[HSE06] ordered PbS0.5Se0.5 (space group P-4m2): calculated band gap = 0.8 eV [measured: PbS0.5Se0.5 (alloy, Fm-3m): band gap 0.33 eV (300 K)]
[r2SCAN+rVV10] hexagonal Cl3CsMg (space group P6_3/mmc), +1.5% uniaxial strain parallel to [0001]: calculated band gap = 6.1 eV [measured: unstrained Cl3CsMg (P63/mmc): band gap 8.5 eV]
[AM05] CdGe3Rh2 (space group Fmm2): density of states within about 0.2 eV of the Fermi level = 0.428 states/eV per atom
[PBE0@PBE] ordered WSe1.75S0.25 (space group Cm), (001) in-plane biaxial strain of -3%, no out-of-plane cell relaxation: calculated band gap = 1.7 eV
[PBEsol+U] O4TiV (space group I-4m2), (110) in-plane biaxial strain of +2%, no out-of-plane cell relaxation: net magnetic moment = 0.2 μB per atom
[r2SCANh] CsCl-type IK: calculated smallest direct gap = 4.976 eV [measured: IK (rocksalt, Fm-3m): band gap 6.2 eV]
[PET-OMat-S (machine-learned potential)] GaN2Y (space group P3m1), +1.2% equibiaxial strain in (0001): volume = 15 Å³ per atom
[r²SCAN] CdPbSeTe (space group Pmm2): hole mass (harmonic mean over directions) = 0.540 m_e
[PBE] O6Pb2SnTi (space group P4/mmm), 67% unlike-species pairs, P4/mmm ordering: energy relative to the Fm-3m order = 8.360 meV/atom
[MS2] CuGaCl4 (space group Cmmm), at 6 GPa: mean electron effective mass = 0.34 electron masses
[PBE] cotunnite-type O2Zr (remark: doubtful: it includes the strain energy of another functional's geometry): formation energy = -3.3 eV per atom [measured: O2Zr (baddeleyite, P21/c): formation enthalpy -1100.6 kJ/mol (298 K)]
[HSE06] GeSiCSn (space group P3m1), +1.6% biaxial strain in the (0001) plane (remark: doubtful: the step to a band edge, which was taken from another method's bands, may not hold here): calculated band gap = 0.0 eV